r2SCAN meta-GGA run on trigonal NbTa₂N₃ (space group P3), neutral Nb monovacancy (3-fold site), 36-atom cell finished: mean outward shift of the defect site's first shell of neighbours = 0.031 Å, largest shift of a host atom = 0.038 Å
DFT (PBEsol) run on monoclinic SiGeN₂O (space group P2₁) finished: volume = 13 Å³/atom
DFT (PBEsol) run on orthorhombic InSc₅N₆ (space group Cmmm) finished: lattice constant a = 4.506 Å, lattice constant b = 13.53 Å, lattice constant c = 4.505 Å
PET-OMAD-S+D3(BJ) (machine-learned potential) run on tetragonal CdTeMoO₆ (space group P4̄2₁m) finished: volume = 13 Å³/atom; vs lab value: volume = 14.05 Å³/atom (diffraction)
DFT (PBEsol) run on 2H-Si₀.₅Ge₀.₅ (101̄0) surface, 13.5 Å film, hydrogen-capped finished: surface energy relative to the bulk and H2 molecules = 0.246 J/m²
DFT (PBE) run on FeAl (space group Pm-3m), (110) surface, 4.1 Å film finished: density of states within about 0.2 eV of the Fermi level = 0.985 states/eV per atom, spin polarisation near the Fermi level = -48.25 %, largest spin moment on one atom = 2.268 μB
DFT (PBE) run on trigonal ZnMnOTe (112̄0) surface (space group P3m1), 3.9 Å film finished: ionization energy = 4.3 eV
rSCAN run on monoclinic TiSiO₄ (space group P2₁) finished: calculated smallest direct gap = 4.546 eV
r2SCAN+D4 run on β-Si₃N₄ finished: volume = 10 Å³/atom; vs lab value: volume = 10.42 Å³/atom (diffraction)
DFT (PBE) run on monoclinic B₃N₂P (010) surface (space group Cm), 8.0 Å film finished: density of states within about 0.2 eV of the Fermi level = 0.068 states/eV per atom
DFT (PBE) run on LiNbO3-type TaLiO₃ (112̄0) surface, 10.3 Å film finished: ionization energy = 6.8 eV
PET-OMat-S+D3(BJ) (machine-learned potential) run on trigonal Al₂GaAs₂Sb (space group P3m1) finished: bulk modulus = 62 GPa
DFT (PBE) run on cubic ordered Si₀.₃₇₅Ge₀.₆₂₅ (space group P4̄3m) finished: bulk modulus = 71 GPa
DFT-LDA run on In5P4As (space group I-4m2), (100) surface, 6.4 Å film finished: electron affinity = 4.7 eV
DFT (PBE) run on monoclinic NbO₂ (100) surface (space group C2/m), 6.2 Å film finished: density of states within about 0.2 eV of the Fermi level = 0.538 states/eV per atom
PBE+D3(BJ) run on monoclinic NbFeSe₄ (space group Cm), ultrathin sheet, 5 layers (remark: doubtful) finished: density of states at the Fermi level = 0.313 states/eV per atom
RPBE run on monoclinic Ge₂SiC₃ (010) surface (space group Cm), 9.6 Å film finished: electron affinity = 4.3 eV
DFT (PBE) run on WC-type NbN (112̄0) surface (space group P6̄m2), 4.4 Å film finished: work function = 3.8 eV; vs lab value: NbN (phase not stated): work function = 3.92 eV
r2SCAN meta-GGA run on HfTaC2 (space group R-3m), (11-20) surface, 8.0 Å film finished: work function = 3.6 eV
r2SCAN meta-GGA run on cubic PbSn₃S₄ (space group Pm3̄m) finished: bulk modulus = 59 GPa
DFT (PBEsol) run on hexagonal MgBC (112̄0) surface (space group P6̄m2), 5.7 Å film finished: mean distance to the nearest neighbour = 1.842 Å, distance between the film's outermost nuclei = 5.388 Å, shortest distance between two atoms = 1.526 Å
r2SCAN meta-GGA run on marcasite-type OsP₂, neutral P antisite on the Os site, 24-atom cell finished: mean outward shift of the defect site's first shell of neighbours = 0.011 Å, largest shift of a host atom = 0.175 Å
DFT (PBE) run on HfSnO4 (space group Cmmm), under +1.6% of biaxial strain in the (100) plane ({110} on the underlying tetragonal axes) finished: lattice constant a = 6.809 Å, lattice constant b = 7.008 Å, lattice constant c = 3.274 Å
DFT (PBE) run on HfZrO4 (space group P21/m), (010) surface, 3.6 Å film finished: surface energy = 0.8 J/m2